DFT (PBEsol) gives HgZnTe2 in P-4m2 (-3% biaxial strain in the (001) plane) (remark: doubtful: the gap is so narrow that the bands may be crossed or inverted) a calculated lowest direct band-gap energy E_dir of 0.034 eV.
DFT (PBEsol) predicts that RbNaZnS₂ in C2/c (+3.6% shear strain between [010] and [100]) has a calculated lowest direct band-gap energy E_dir of 2.277 eV.
GW (G0W0@r²SCAN) gives cristobalite-type BAsO₄ (+2.4% biaxial strain in the (110) plane, other dimensions held) a calculated lowest direct band-gap energy E_dir of 8.362 eV.
PBEsol+D3(BJ) gives MgCdHg₃S₅ in R3m a calculated lowest direct band-gap energy E_dir of 0.356 eV.
B3PW91 gives chalcopyrite MgSiAs₂ in I-42d a calculated lowest direct band-gap energy E_dir of 2.284 eV. Measurements on MgSiAs2 (I-42d) find a band gap of 1.83 eV.
BEEF-vdW predicts that LuIn₂Ga₂N₅ in Imm2 has a calculated lowest direct band-gap energy E_dir of 0.614 eV.
optB88-vdW predicts that Sr2CuO2Br in R-3m has a calculated lowest direct band-gap energy E_dir of 2.745 eV.
DFT (PBEsol) predicts that Hf₃ZrO₈ in P2/m has a calculated lowest direct band-gap energy E_dir of 3.772 eV.
evGW0@r²SCAN gives KNaCu₂Br₄ in I222 a calculated lowest direct band-gap energy E_dir of 4.646 eV.
HSE06+D3(BJ) predicts that InSiTe₂S in C2 has a calculated lowest direct band-gap energy E_dir of 1.498 eV.
hybrid DFT (HSE06) predicts that ThCdNAs in R-3m (+1.5% uniaxial strain along [11-20], other dimensions held) has a calculated lowest direct band-gap energy E_dir of 1.216 eV, a strain-induced change in total energy of 2.341 meV atom⁻¹ and a uniaxial stress (+ tensile, − compressive) of 2.355 GPa.
DFT (PBEsol) gives Al₅As₂Sb₃ in I-4m2 a calculated lowest direct band-gap energy E_dir of 1.013 eV.
HSE12 gives post-perovskite MgGeO₃ (+1% biaxial strain in the (100) plane) a calculated lowest direct band-gap energy E_dir of 5.149 eV. In experiments on unstrained MgGeO3 (Pbca), the optical gap is 5.68 eV (polycrystal, 295 K, diffuse reflectance).
HSE06+D3(BJ) predicts that RuSe₂ in C2/m (+2.4% shear strain between [001] and [010]) (remark: doubtful: the gap is so narrow that the bands may be crossed or inverted) has a calculated lowest direct band-gap energy E_dir of 0.415 eV.
TPSSh gives 1T-HfSe₂ (-1% uniaxial strain along [0001]) a calculated lowest direct band-gap energy E_dir of 2.038 eV. In experiments on unstrained HfSe2 (1T, P-3m1), the smallest direct gap is 2.02 eV (reflectivity).
vdW-DF-cx predicts that Mg₂As₂S₄BrCl in Cm has a calculated lowest direct band-gap energy E_dir of 1.692 eV.
hybrid DFT (HSE06) gives cubic Sr2Si in Fm-3m (+1.6% biaxial strain in the (001) plane, other dimensions held) a calculated lowest direct band-gap energy E_dir of 0.779 eV.
HSE03 gives B₃P₂Sb in Imm2 a calculated lowest direct band-gap energy E_dir of 1.258 eV.
hybrid DFT (HSE06) predicts that PbS in P2₁/m (at 1.5 GPa) has a calculated lowest direct band-gap energy E_dir of 1.279 eV. In the lab, PbS (rocksalt, Fm-3m) at ambient pressure shows a smallest direct gap of 0.41 eV (300 K).
TPSS gives Rb₃AuI₂ in Immm a calculated lowest direct band-gap energy E_dir of 3.642 eV.
hybrid DFT (HSE06) gives Mg2Cd4S3Se3 in P3m1 (-1% biaxial strain in the (0001) plane) a calculated lowest direct band-gap energy E_dir of 2.013 eV.
r²SCAN+D3(BJ) gives CuAu-ordered GaAlN₂ (at 10 GPa) a calculated lowest direct band-gap energy E_dir of 3.770 eV.
hybrid DFT (HSE06) gives SrLaNS in R3m a calculated lowest direct band-gap energy E_dir of 2.635 eV.
hybrid DFT (HSE06) gives HfO₂ in P4₂/nmc (+1.5% uniaxial strain along [001]) a calculated lowest direct band-gap energy E_dir of 6.457 eV, a strain-induced change in total energy of 2.052 meV atom⁻¹ and a uniaxial stress (+ tensile, − compressive) of 4.350 GPa. When unstrained HfO2 (monoclinic, P21/c) is measured, the smallest direct gap is 5.61 eV (powder, 300 K, diffuse reflectance).